DFT results

Formula  Space group  System  measured  Theory  Remark  Result
Sc3CoAg2  #65  (0 1 0) surface, film 13.7 angstroms in thickness  -  DFT-PBEsol  -  work function φ 3.46 eV
MgSnZn2O4  #8  (0 1 0) surface, film 5.0 angstroms in thickness  -  HSE12  doubtful: it includes the strain energy of another functional's geometry  E_surf 0.51 J/m^2
CoNi3Cu2  #164  -  -  PET-OMat-S (machine-learned potential)  -  cell volume per atom 11.1 A^3/atom
TiHfTaSe6  #1  neutral Se vacancy defect (Vac_Se) (next to 2 Hf and 1 Ta), 36 atoms per supercell, pure elements as reference  -  rVV10  -  defect formation energy 2.51 eV
MgZn2WN4  #121  Au substitutional on Mg (Au_Mg), 1/5 substitution  -  PBEsol+U  -  M_tot per cell 0.998 Bohr magnetons; largest single-site spin moment (m_max) 0.301 Bohr magnetons
Pd5Zn2Si  #55  -  -  PET-OMAD-S (machine-learned potential)  -  bulk modulus K 168 GPa
UPtSn  #189  -  UPtSn (F-43m): volume 24.14 Å³/atom (diffraction)  PBEsol+D3(BJ)-ATM  -  cell volume per atom 20.6 A^3/atom
Zr2TaSe5Te  P1  neutral Se vacancy (site 4 of 5), 36-atom cell, from the pure elements  -  rVV10  -  defect formation energy 2.61 eV
Mn3WO6  R-3  Ta substituting for W (site 1 of 2), 1 in 4  -  DFT-PBEsol  not the ground state  M_tot per cell 59 Bohr magnetons; largest single-site spin moment (m_max) 4.317 Bohr magnetons
Na4MgZnCl4Br4  Immm  -  -  DFT-HSE06  -  cell volume per atom 26.0 A^3/atom
Be2Zn2Te3S  #8  -  -  DFT-HSE06  doubtful: it includes the strain energy of another functional's geometry  formation energy referenced to the R3m phases of BeZnTe2 and BeZnS2 88.95 meV atom⁻¹
RhTeBr  C2/m  sheet, 1 layer  -  r2SCAN+D3(BJ)  -  valence band maximum below the vacuum level 5.66 eV
HfMoSi  P-62m  -  -  DFT-HSE06  -  near-Fermi-level density of states (DOS, window half-width ≈ 0.2 eV) 0.769 states/eV per atom
BaTiP2O8  P-3  -  -  HSE06+BSE  -  binding energy Eb of the lowest-energy direct exciton 1.233 eV; energy of the first bright exciton 3.678 eV; E_onset (α = 10 μm⁻¹) 3.711 eV; power reflection coefficient at 589 nm 11.09 %; optical constant n at 589 nm 1.998
Ga3As2Sb  #157  Te substitutional on As (Te_As) (site 2 of 2), 1/12 substitution  -  SCAN+rVV10  doubtful: it includes the strain energy of another functional's geometry  substitution energy 0.68 eV
NiVO4  #74  Ti substitutional on vanadium (Ti_V), 1/6 substitution  -  DFT-r2SCAN  -  substitution energy -0.44 eV
ScAgTe2  #113  (0 0 1) surface, film 4.6 angstroms in thickness  -  DFT-HSE06  -  CBM depth below vacuum 3.77 eV
Ti3TaC2N2  #166  (11-20) surface, film 7.6 angstroms in thickness  -  rev-vdW-DF2  -  work function φ 3.85 eV
Mo4ReS9Te  #8  -  -  mBEEF  -  total magnetic moment per atom 0.03 Bohr magnetons per atom
Cu3AsS4  Pmn21  Ti substituting for As, 1 in 4  undoped Cu3AsS4 (Pmn21): band gap 1.36 eV  r2SCAN+D3(BJ)  -  calculated maximum gap around the Fermi energy 0.434 eV; calculated energy gap between occupied and unoccupied states 0.000 eV
Au6In2Sn  #12  (0 1 0) surface, film 8.0 angstroms in thickness  -  DFT-r2SCAN  -  mean nearest-neighbour (NN) spacing 2.812 angstrom; extent of the slab's atomic coordinates along the surface normal 5.734 angstrom; shortest nearest-neighbor distance 2.788 angstrom
Sr2PtH4  #139  neutral H vacancy defect (Vac_H) (1-fold site), 35 atoms per supercell  -  DFT-HSE06  -  calculated maximum gap around the Fermi energy 1.075 eV; calculated energy gap between occupied and unoccupied states 1.075 eV; M_tot per cell 1 Bohr magnetons; largest single-site spin moment (m_max) 0.300 Bohr magnetons
TaMo3CN  #44  -  -  r2SCAN-L  -  near-Fermi-level density of states (DOS, window half-width ≈ 0.2 eV) 0.403 states/eV per atom
Al3B5N5P3  #8  neutral Al vacancy defect (Vac_Al) (site 3 of 3), 32 atoms per supercell  -  HSE06+D3(BJ)  -  calculated maximum gap around the Fermi energy 0.865 eV; calculated energy gap between occupied and unoccupied states 0.000 eV